First-principles data

Q: What does GGA-PBE give for TaVO<sub>5</sub> (Pm, no. 6) (external pressure of 4.5 GPa)?
A: The atomic volume is 12.2 Å3/atom.
As measured, TaVO5 (Pnma) at ambient pressure has a volume of 16.19 Å³/atom (diffraction).

Task: estimate the PET-OMat-S (machine-learned potential) result for MgLuIn3Tl3 (P-4m2).
Answer: B<sub>0</sub> 39 GPa

Task: estimate the GGA-PBE result for InGaAsBi (Pmm2) (on the lattice of InGaAsSb) (remark: doubtful).
Answer: mean density of states in a window of roughly ±0.2 eV centred on E<sub>F</sub> 0.068 states/eV per atom

Q: What does DFT-LDA give for GeSSe (Pc)?
A: The atomic volume is 23.7 Å3/atom.

Task: estimate the revTPSS result for IrCuAl<sub>6</sub> (P-6m2, no. 187) (external pressure of 5 GPa).
Answer: mean density of states in a window of roughly ±0.2 eV centred on E<sub>F</sub> 0.309 states/eV per atom

Task: estimate the LDA (VWN) result for copper(II) oxide (CuO) (P4/nmm, no. 129) (remark: doubtful: it includes the strain energy of another functional's geometry).
Answer: structural energy difference relative to the I4/mmm form 61.43 meV atom⁻¹

Q: What does CHGNet 0.3.0+D3(BJ) (machine-learned potential) give for MoSSe (P-6m2, no. 187) ([1-100] axis strained uniaxially by -2.4%)?
A: The atomic volume is 18.4 Å3/atom.

Q: What does GGA-PBEsol give for PbCdSe<sub>2</sub> (Cm, no. 8)?
A: The atomic volume is 25.2 Å3/atom.

Q: What does GGA-PBE give for HfWTi<sub>2</sub>O<sub>8</sub> (Pm, no. 6) ((001) in-plane biaxial strain of -0.5%) (remark: doubtful)?
A: The mean density of states in a window of roughly ±0.4 eV centred on E<sub>F</sub> is 0.412 states/eV per atom.

Task: estimate the GGA-PBE result for TiHfCN (R3m, no. 160) ([0001] axis strained uniaxially by +1.2%).
Answer: mean transverse strain ε<sub>trans</sub> -0.253 %

Q: What does HSE06@PBE give for wurtzite zinc sulphide ((0001) in-plane biaxial strain of +1%)?
A: The calculated lowest direct bandgap is 3.173 eV.
When unstrained ZnS (2H, P63mc) is measured, the band gap is 3.91 eV (2 K, gap at Gamma).

Q: What does GGA-PBE give for CdCuZnTe3 (Imm2)?
A: The mean density of states in a window of roughly ±0.2 eV centred on E<sub>F</sub> is 0.498 states/eV per atom.

Q: What does PET-OMAD-S (machine-learned potential) give for Ge<sub>2</sub>Bi<sub>2</sub>Te<sub>5</sub> (Cm, no. 8) ((010) in-plane biaxial strain of +1%)?
A: The atomic volume is 31.9 Å3/atom.

Q: What does HSE give for Ba<sub>2</sub>TiSnO<sub>6</sub> (P4/mmm, no. 123) (under biaxial strain of +1% in the (001) plane, other dimensions fixed) (remark: doubtful: the step to a band edge, which was taken from another method's bands, may not hold here)?
A: The calculated band gap is 3.18 eV.

Task: estimate the GGA-PBEsol result for zinc-blende indium(III) phosphide ((001) in-plane biaxial strain of +1.5%) (remark: without LO-TO splitting).
Answer: maximum zone-center phonon frequency (no LO-TO splitting) 295 cm⁻¹
When unstrained InP (zinc blende (B3), F-43m) is measured, the highest zone-centre phonon is 306.9 cm⁻¹ (confocal micro-Raman).

Task: estimate the r²SCAN result for TiAlAs (Fdd2, no. 43) ((001) in-plane biaxial strain of +2.4%).
Answer: atomic volume 16.4 Å3/atom

Q: What does GGA-PBE give for a two-dimensional (2D) nanosheet of Pt<sub>3</sub>Te<sub>2</sub> (ε<sub>biax</sub> = -1% in plane)?
A: The nearest-neighbor distance averaged over all atoms is 2.663 Å, the thickness excluding van der Waals radii is 5.220 Å, the shortest Te–neighbor distance in the first coordination shell is 2.610 Å and the maximum first-shell bond length around tellurium is 2.742 Å.

Q: What does PBE+D3(BJ) give for HfVS<sub>4</sub> (P-6m2, no. 187) (under biaxial strain of +1.6% in the (0001) plane, other dimensions fixed)?
A: The net magnetization is 0.13 Bohr magnetons per atom.

Task: estimate the GGA-PBE result for Pb<sub>2</sub>NbTiO<sub>6</sub> (P4/mmm, no. 123).
Answer: formation energy per atom -2.15 eV atom⁻¹

Q: What does GGA-PBEsol give for nickel germanide (NiGe) (Pm-3m, no. 221)?
A: The mean density of states in a window of roughly ±0.2 eV centred on E<sub>F</sub> is 0.486 states/eV per atom, the mean magnitude of the group velocity on the Fermi surface is 6.632 10⁵ m/s, the shear modulus (VRH average) is 17.52 GPa, the Hill Young's modulus E<sub>H</sub> is 50.66 GPa, the elastic modulus C<sub>11</sub> is 180.0 GPa and the elastic modulus C<sub>12</sub> is 142.4 GPa.

Task: estimate the SevenNet-0 (machine-learned potential) result for TiSn<sub>2</sub>SiO<sub>8</sub> (P3m1, no. 156).
Answer: formation energy per atom -2.11 eV atom⁻¹

Task: estimate the PET-MAD-S 1.6 (machine-learned potential) result for SrRuN2 (P4/nmm).
Answer: atomic volume 14.5 Å3/atom

Task: estimate the spline MEAM (force field) result for hexagonal diamond silicon (P6<sub>3</sub>/mmc, no. 194) ((0001) in-plane biaxial strain of +2.4%).
Answer: strain energy 16.21 meV atom⁻¹ and average in-plane stress (tensile positive) 5.391 GPa

Q: What does PET-OMat-S (machine-learned potential) give for CoPdSi<sub>2</sub> (P4mm, no. 99)?
A: The atomic volume is 12.9 Å3/atom.